Calculated properties

| formula | space group | case | method | remark | result | measured |
|---|---|---|---|---|---|---|
| monoclinic magnesium wolframate | - | (001)-oriented surface, 7.4 Å film | PBE0@PBE | - | computed energy band gap 5.34 eV | bulk MgWO4 (wolframite, P2/c): band gap 4.06 eV (direct, optical absorption) |
| SnAg3Y3Se8 | R-3m | - | DFT-r2SCAN | - | cell length a 8.191 Å; lattice parameter c 19.71 Å | - |
| YVSe4 | I41/a | - | DFT-r2SCAN | - | ΔH_f -1.12 eV/atom | - |
| Bi3SeS3 | P21/m | (010)-oriented surface, 9.6 Å film | PBEsol+D3(BJ) | doubtful: it includes the strain energy of another functional's geometry | E_surf 0.59 J/m^2 | - |
| ordered In1.5Al0.5O3 | P-6m2 | (11-20)-oriented surface, 6.8 Å film | HISS | - | IP 7.50 eV | - |
| arsenopyrite-type rhodium diphosphide | - | - | DFT-HSE06 | - | cell length a 5.715 Å; cell parameter along the b axis 5.774 Å; lattice parameter c 5.814 Å; ρ 6.191 g/cc; average nearest-neighbour interatomic distance 2.236 Å; angle β between the conventional lattice vectors a and c 112.8 ° | a = 5.74, b = 5.79, c = 5.83 Å (powder, on the paper's own axes), density 6.12 g/cm³ (arsenopyrite, 298 K) |
| MgBaS2 | Pnma | (001)-oriented surface, 20.7 Å film | DFT-HSE06 | - | E_surf 0.57 J/m^2 | - |
| filled skutterudite Ru4LaAs12 | Im-3 | Sn dopant on an As site, 1 in 24 | PET-OMAD-S (machine-learned potential) | - | ΔE_sub 0.88 eV | - |
| AlTa4Si | I422 | Ti dopant on a Ta site, 1 in 16 | DFT-HSE06 | - | DOS within ~0.4 eV of E_F 0.458 states/eV per atom | - |
| AlZn4Au5 | P4/mmm | - | DFT-PBEsol | - | DOS within ~0.2 eV of E_F 0.242 states/eV per atom | - |
| Al3PdIr2Zr3 | P-62m | (10-10)-oriented surface, 12.3 Å film | DFT-HSE06 | - | DOS within ~0.2 eV of E_F 0.511 states/eV per atom | - |
| NbTaTi2C4 | Pmmm | B dopant on a C site (next to 2 Ta and 4 Ti), 1 in 16 | DFT-r2SCAN | - | cell length a 3.124 Å; cell parameter along the b axis 4.408 Å; lattice parameter c 6.249 Å; average of the 6 shortest interatomic distances from the doping site 2.232 Å; ΔV_atom/V_atom 0.589 % | - |
| indium(II) telluride (InTe) | I4/mcm | (101)-oriented surface, 8.1 Å film | DFT-HSE06 | - | computed energy band gap 0.62 eV | bulk InTe (I4/mcm): band gap 0.22 eV (polycrystal, optical absorption) |
| Ga4Ir2Sc | R-3m | (0001)-oriented surface, 20.7 Å film | DFT-HSE06 | - | DOS within ~0.2 eV of E_F 0.377 states/eV per atom | - |
| ZnPd3Mg2 | P4/mmm | (110)-oriented surface, 6.3 Å film | WC | doubtful: it includes the strain energy of another functional's geometry | E_surf 1.44 J/m^2 | - |
| ScSbSe | P4/nmm | - | DFT-r2SCAN | - | ΔH_f -1.25 eV/atom | - |
| CaSiN2 | Pna21 | As substituting for N (site 2 of 2), 1 in 16 | DFT (LDA) | doubtful: it includes the strain energy of another functional's geometry | ΔE_sub 3.64 eV | - |
| Bi2MgF12 | P-1 | O dopant on a F site (site 4 of 6), 1 in 24 | r2SCAN+D3(BJ) | - | ΔE_sub 3.52 eV | - |
| lanthanum yttrium sulfide (LaYS3) | P21/m | As dopant on a S site (5-fold site), 1 in 24 | optB88-vdW | - | total spin magnetic moment of the cell 0.998 Bohr magnetons | - |
| AlGa5Y | P4/mmm | neutral Ga antisite on the Y site, 28-atom cell | DFT (LDA) | - | DOS within ~0.4 eV of E_F 0.388 states/eV per atom | - |
| Zr4NbZn3 | P4/mmm | - | DFT-r2SCAN | - | DOS within ~0.4 eV of E_F 0.835 states/eV per atom; Hill shear modulus 38.07 GPa; isotropic Young's modulus in the Voigt–Reuss–Hill (VRH) scheme 102.6 GPa; C11 139.2 GPa; C12 114.6 GPa; C13 92.84 GPa | - |
| In3PdSc4 | P4/mmm | (110)-oriented surface, 4.6 Å film | DFT-r2SCAN | - | average nearest-neighbour interatomic distance 2.908 Å; film thickness measured between the outermost atomic centers 2.419 Å; closest atom–atom distance 2.623 Å | - |
| Zr3NbC4 | Cmmm | - | DFT-r2SCAN | - | DOS within ~0.4 eV of E_F 0.231 states/eV per atom | - |
| Ga2InPtLa | P4/nmm | (100)-oriented surface, 4.4 Å film | optB88-vdW | - | E_vac − E_F 3.85 eV | - |